Computed values

Task: estimate the r²SCAN result for W$_{2}$MoO$_{7}$F$_{2}$ in C2.
Answer: formation energy -2.41 eV per atom

Task: estimate the r²SCAN result for Mg$_{4}$Cd$_{2}$SeS$_{5}$ in P3m1.
Answer: density 3.22 g/cm^3, decomposition energy (negative if stable) 28 meV atom⁻¹ and cohesion energy 3.54 eV per atom

Q: What does r²SCAN+rVV10 give for Sr$_{2}$PdO$_{3}$ in Immm?
A: The mean atomic volume is 14.9 Å^3/atom.
In the lab, it shows a volume of 15.10 Å³/atom (diffraction).

Q: What does r²SCAN give for TiNb$_{2}$Ge in P4$_{2}$/mmc?
A: The maximum magnetic moment on an individual atom is 0.35 μB, the magnetization is 0.13 T, the magnitude of the spin polarisation of the Fermi-level density of states is 6 % and the magnetic energy difference ΔE = E$_{other}$ − E$_{FM}$ (lowest-energy other order) is 5 meV per magnetic atom.

Q: What does r²SCANh give for tin diselenide in I$\bar{4}$2d?
A: The formation energy is -0.40 eV per atom.
As measured, SnSe2 (P-3m1) has a formation enthalpy of -120 kJ/mol (298 K, thermochemical tables).

Q: What does r²SCAN+rVV10 give for CaCu$_{2}$SnGeTe$_{4}$ in R3m?
A: The mean atomic volume is 26.2 Å^3/atom.

Q: What does r²SCAN give for Mg$_{4}$GaB$_{4}$N in P$\bar{3}$m1?
A: The mean atomic volume is 11.8 Å^3/atom.

Task: estimate the r²SCAN result for Ca2Pd2Sn in C2/c.
Answer: magnetic moment 0.00 μB per atom